DFT-PBEsol gives Mg4Ru2CuAg (space group #123) (3 + 3 superlattice) a volume per atom of 15.3 Å3/atom.
DFT (r2SCAN) gives Rb4CuAgP2 (space group #12) (1 + 1 superlattice) a volume per atom of 30.3 Å3/atom.
DFT-PBEsol predicts that RbScSeS (space group #7) (2 + 2 superlattice) has a volume per atom of 25.1 Å3/atom.
MACE-MPA-0 (machine-learned potential) gives Hf4PdCu (space group #65) a volume per atom of 19.2 Å3/atom.
DFT (r2SCAN) gives monoclinic barium bismuthate (space group #12) a volume per atom of 16.6 Å3/atom. In the lab, it shows a volume of 16.51 Å³/atom (diffraction).
DFT (LDA) gives Ag2AuSn (space group #156) a volume per atom of 18.4 Å3/atom.
r²SCAN+D3(BJ) predicts that vanadium disulfide (VS2) (space group #164) has a volume per atom of 17.0 Å3/atom.
hybrid DFT (HSE06) predicts that ordered SrMg0.5Zn0.5PF (space group #115) (1 + 1 superlattice) has a volume per atom of 19.1 Å3/atom.
PET-OMat-S (machine-learned potential) gives VFeNi2 (space group #123) a volume per atom of 11.3 Å3/atom.
hybrid DFT (HSE06) gives RhAuCd2In2 (space group #99) (3 + 3 superlattice) a volume per atom of 22.3 Å3/atom.
DFT-PBEsol predicts that Li4CaPbP2H2 (space group #12) (2 + 2 superlattice) has a volume per atom of 15.1 Å3/atom.
DFT-PBEsol gives D03 TaW3 a volume per atom of 16.1 Å3/atom.
DFT-PBEsol gives Fe3Co (space group #59) (remark: doubtful) a volume per atom of 10.0 Å3/atom.
DFT-PBEsol predicts that NbMo2Co3 (space group P-6m2) has a volume per atom of 13.1 Å3/atom.
PET-MAD-S 1.6 (machine-learned potential) predicts that TaNbWAl (space group P4/mmm) (2 + 2 superlattice) has a volume per atom of 16.8 Å3/atom.
GAM gives ordered Hf0.5Zr0.5TiIr (space group #51) (2 + 2 superlattice) a volume per atom of 17.5 Å3/atom.
r²SCAN+rVV10 gives RbTlF2 (space group #38) (1 + 1 superlattice) a volume per atom of 21.8 Å3/atom.
DFT (r2SCAN) gives ordered Ba0.5Sr0.5MgO4 (space group #5) (2 + 2 superlattice) a volume per atom of 12.9 Å3/atom.
hybrid DFT (HSE06) gives Pd6SeS (space group C2/m) (2 + 2 superlattice) a volume per atom of 16.1 Å3/atom.
DFT (r2SCAN) gives CaCdSi2O6 (space group #123) (2 + 2 superlattice) a volume per atom of 9.1 Å3/atom.
HISS predicts that Ba2Au2GaSn (space group #26) (1 + 1 superlattice) has a volume per atom of 28.2 Å3/atom.
DFT (r2SCAN) predicts that Sc4Fe4Si3Ge (space group Pm) (remark: doubtful: a missing or small moment may come from starting with too little spin, or none) has a volume per atom of 14.7 Å3/atom.
PET-OMat-S (machine-learned potential) gives LaFeGe3 (space group #107) a volume per atom of 19.1 Å3/atom. In experiments on LaFeGe3 (I4mm), the volume is 19.01 Å³/atom (295 K, diffraction).
SevenNet-l3i5 (machine-learned potential) predicts that PtInSi (space group P4/nmm) has a volume per atom of 19.3 Å3/atom.
DFT-PBEsol predicts that Nb3S (space group #223) has a volume per atom of 15.7 Å3/atom.
PET-OMat-S (machine-learned potential) gives SrNiCuGe (space group #186) a volume per atom of 20.1 Å3/atom.
PET-MAD-S 1.6 (machine-learned potential) predicts that PdCd2Cu2Au2 (space group #6) (2 + 2 superlattice) has a volume per atom of 17.2 Å3/atom.
SevenNet-0 (machine-learned potential) gives SrNiPdGaSi (space group #129) (1 + 1 superlattice) a volume per atom of 18.3 Å3/atom.
DFT-PBEsol gives Hf3N (space group #167) a volume per atom of 16.9 Å3/atom.
PET-MAD-S 1.6 (machine-learned potential) predicts that Hf3Ti3Te4Se2 (space group R32) (2 + 2 superlattice) has a volume per atom of 21.0 Å3/atom.
hybrid DFT (HSE06) predicts that Cr2Rh (space group Fd-3m) has a volume per atom of 11.9 Å3/atom.
rev-vdW-DF2 predicts that ordered PbSnTe0.5S0.5Se (space group #8) (1 + 1 superlattice) has a volume per atom of 28.6 Å3/atom.